compound & symmetry & system & functional & remark & result & experimental value \\
\hline
Nb-V-Sn compound Nb₃V₃Sn₂ & R32, rhombohedral & (0001) biaxial strain, ε = +1.6% & MACE-MPA-0 (machine-learned potential) & - & energy relative to the unstrained structure 5.812 meV per atom; direction-averaged in-plane stress σip (positive for tension) 3.203 GPa & - \\
silver manganese vanadium oxide (Ag₂MnV₃O₈) & R3m, rhombohedral & - & DFT-PBE & not the ground state & maximum atom-resolved spin moment 4.278 Bohr magnetons & - \\
barium hafnium titanium oxide (Ba₃HfTi₂O₉) & Pmm2, orthorhombic & (001) biaxial strain, ε = +1.6% & MACE-MPA-0 (machine-learned potential) & - & volume 14.2 Å3/atom & - \\
gallium aluminum phosphide (Ga₂AlP₃) & Cmc2₁, orthorhombic & Cmc21 ordering, 44% unlike pairs & HSE06@PBE & - & calculated minimum direct band gap 2.447 eV & - \\
Ag-Cu-Au-Sn compound AgCuAu₂Sn₂ & Cmcm, orthorhombic & (001) biaxial strain, ε = -1.2% & DFT-PBEsol & - & volume 18.6 Å3/atom & - \\
palladium cobalt germanide (PdCoGe₂) & Pmm2, orthorhombic & - & DFT-PBEsol & - & enthalpy of formation -0.25 eV atom⁻¹ & - \\
tungsten titanium telluride (WTi₃Te₈) & Imm2, orthorhombic & - & rev-vdW-DF2 & - & enthalpy of formation -0.44 eV atom⁻¹ & - \\
Mg4ZnO5 & I4/m & - & MACE-MPA-0 (machine-learned potential) & - & G_VRH 101.9 GPa; E_Hill 250.3 GPa; elastic constant C11 270.9 GPa; elastic constant C12 87.31 GPa; elastic constant C13 102.2 GPa; elastic constant C33 258.1 GPa & - \\
MgZn3S4 & P3m1 & - & PET-MAD-S 1.6+D3(BJ) (machine-learned potential) & - & elastic constant C44 23.07 GPa & - \\
GaSbBr6 & - & sheet, +3% biaxial strain in its plane & DFT-PBE & - & IP 6.85 eV & - \\
wurtzite BeTe & P63mc & - & DFT-r2SCAN & - & K0 59 GPa & BeTe (F-43m): bulk modulus 66.8 GPa \\
Ge₅Si₃ & P3m1, trigonal & -1.6% uniaxial deformation along [112̄0] & GFN1-xTB (tight binding) & - & energy relative to the unstrained structure 2.102 meV per atom; uniaxial stress (+ tensile, − compressive) -1.764 GPa & - \\
manganese chloride (MnCl₂) & C2/m, monoclinic & (001) biaxial strain, ε = -1.2% & rev-vdW-DF2 & - & cell length a 6.230 Å; lattice parameter b 3.605 Å; unit-cell parameter c 6.216 Å; calculated density 3.178 g/cm3; mean distance to the closest neighbouring atom 2.513 Å; shortest Cl nearest-neighbour distance 2.513 Å & unstrained MnCl2 (C19, R-3m): density 2.977 g/cm³ \\
SrZn13 & Fm-3c & -3% biaxial strain in the (001) plane & DFT-PBEsol & - & average DOS within approximately ±0.4 eV of the Fermi level 0.155 states/eV per atom; energy relative to the unstrained structure 20.93 meV per atom; direction-averaged in-plane stress σip (positive for tension) -7.103 GPa & - \\
SnSiO₄ & I4̄, tetragonal & (110) biaxial strain, ε = -0.5% & DFT-PBEsol & - & cell length a 5.257 Å; unit-cell parameter c 7.711 Å; calculated density 3.285 g/cm3; mean distance to the closest neighbouring atom 1.686 Å; shortest O nearest-neighbour distance 1.635 Å; longest O bond length in the first coordination shell 1.635 Å & - \\
Zr₂GeSiO₈ & P4̄m2, tetragonal & (100) biaxial strain, ε = +3% & DFT-PBEsol & - & calculated band gap 4.59 eV & - \\
Ni₂GeSi & Pmc2₁, orthorhombic & (001) biaxial strain, ε = -1.2% & DFT (LDA) & - & average DOS within approximately ±0.2 eV of the Fermi level 0.274 states/eV per atom & - \\
hafnium zirconium niobium nitride (Hf₂Zr₂NbN₅) & I4/mmm, tetragonal & (110) biaxial strain, ε = -2% & DFT-PBE & - & average DOS within approximately ±0.2 eV of the Fermi level 0.316 states/eV per atom; energy relative to the unstrained structure 20.71 meV per atom; direction-averaged in-plane stress σip (positive for tension) -14.69 GPa & - \\
Ca2YInTe5 & P21 & - & DFT-PBE & - & transverse wave speed cT in a polycrystalline solid 1.592 km/s; elastic Debye temperature θD 165.6 K & - \\
TiNbAl6 & P4/mmm & - & DFT-PBEsol & - & average DOS within approximately ±0.2 eV of the Fermi level 0.293 states/eV per atom; G_VRH 102.8 GPa; E_Hill 240.9 GPa; elastic constant C11 230.0 GPa; elastic constant C12 96.76 GPa; elastic constant C13 47.72 GPa & - \\
spinel Cd₂SnO₄ & - & - & DFT-r2SCAN & - & K0 147 GPa & - \\
Cs2NaInF6 & Fm-3m & - & DFT-PBE & - & K0 32 GPa & - \\
Tl2Y2S3O & Pm & +1% biaxial strain in the (001) plane & HSE06@PBE & - & calculated minimum direct band gap 2.538 eV & - \\
CaMnO3 & Pnma & spins alternating (010) planes & DFT-r2SCAN & - & maximum atom-resolved spin moment 2.743 Bohr magnetons; ΔE vs. FM start -22.41 meV per Mn atom & CaMnO3 (orthorhombic perovskite, Pnma): ordered moment 2.75 μB (for Mn) \\
wurtzite AlAs & - & - & DFT-r2SCAN & - & volume 23.0 Å3/atom & AlAs (F-43m): volume 22.67 Å³/atom (diffraction) \\
Ga₂AlAs₂Sb & Cm, monoclinic & - & PET-OMAD-S+D3(BJ) (machine-learned potential) & - & enthalpy of formation -0.20 eV atom⁻¹ & - \\
Pt-Co-Pd compound PtCoPd & I4mm, tetragonal & - & DFT-PBE & - & average DOS within approximately ±0.2 eV of the Fermi level 1.012 states/eV per atom; mean magnitude of the group velocity on the Fermi surface 3.668 10⁵ m/s; spin polarization near EF -63.72 %; maximum atom-resolved spin moment 2.010 Bohr magnetons & - \\
pyrochlore Lu2Ti2O7 & Fd-3m & - & DFT-PBEsol & - & enthalpy of formation -3.37 eV atom⁻¹ & - \\
AlBN₂ & P3m1, trigonal & - & DFT-r2SCAN & - & cell length a 2.850 Å; unit-cell parameter c 13.98 Å; calculated density 3.335 g/cm3; mean distance to the closest neighbouring atom 1.652 Å & - \\
ZnHgSeTe & P3m1, trigonal & - & DFT-r2SCAN & - & volume 28.9 Å3/atom & - \\
PbSiGe₂ & R3m, rhombohedral & -3% uniaxial deformation along [11̄00] & PW91 & - & average DOS within approximately ±0.2 eV of the Fermi level 0.165 states/eV per atom; mean magnitude of the group velocity on the Fermi surface 6.550 10⁵ m/s; energy relative to the unstrained structure 5.368 meV per atom; uniaxial stress (+ tensile, − compressive) -2.031 GPa & - \\
magnesium titanium oxide (Mg₂TiO₄) & Fd3̄m, cubic & in the unit cell of Mg₂SiO₄ & PBE0 & - & calculated minimum direct band gap 7.359 eV & - \\